Calculated properties

When ordered Cd0.6Zn0.4Se0.6Te0.4 (space group Cm) is calculated with GLLB-SC, the theoretical minimum vertical band gap is 1.024 eV.
When CaIrO3-type MgGeO3 (under biaxial strain of +0.5% in the (001) plane) is calculated with HSE, the theoretical minimum vertical band gap is 4.637 eV. As measured, unstrained MgGeO3 (Pbca) has an optical gap of 5.68 eV (polycrystal, 295 K, diffuse reflectance).
We ran HSE12s on In5AlP4Sb2 (space group Cm) and found that its theoretical minimum vertical band gap is 0.640 eV.
When GaAl5P5As (space group Pmm2) is calculated with LDA, the theoretical minimum vertical band gap is 1.433 eV.
We ran MS1 on AgK5O2Se (space group P4/mmm) (-1% strain applied along the [001] axis) and found that its theoretical minimum vertical band gap is 2.107 eV.
When Pb4CaTe5 (space group I4/m) is calculated with HSE, the theoretical minimum vertical band gap is 1.744 eV and the optical transition energy (median) is 2.932 eV.
We ran rSCAN on ordered Ga0.25Al0.75P0.5As0.5 (space group Cmm2) and found that its theoretical minimum vertical band gap is 1.600 eV.
When CuBiSrS2Se (space group Cmcm) (at the lattice parameters of SrYCuS2Se) is calculated with GGA-PBEsol, the theoretical minimum vertical band gap is 1.574 eV.
When SnCdAg2TeS2Se (space group Cm) (uniaxially strained by +2.4% along [010], zero transverse strain) is calculated with HSE, the theoretical minimum vertical band gap is 0.800 eV, the E_strain is 3.147 meV/atom and the uniaxial stress (tension positive) is 1.621 GPa.
When Ga2ZrF8 (space group C2/m) (at the lattice parameters of TiGa2F8) is calculated with HSE, the theoretical minimum vertical band gap is 5.314 eV and the directionally averaged hole effective mass (harmonic mean) is 1.826 mₑ.
We ran r²SCAN on SbVO4 (space group Cmc21) and found that its theoretical minimum vertical band gap is 1.996 eV.
When LiLa2TaO6 (space group P21/c) is calculated with LDA, the theoretical minimum vertical band gap is 4.023 eV.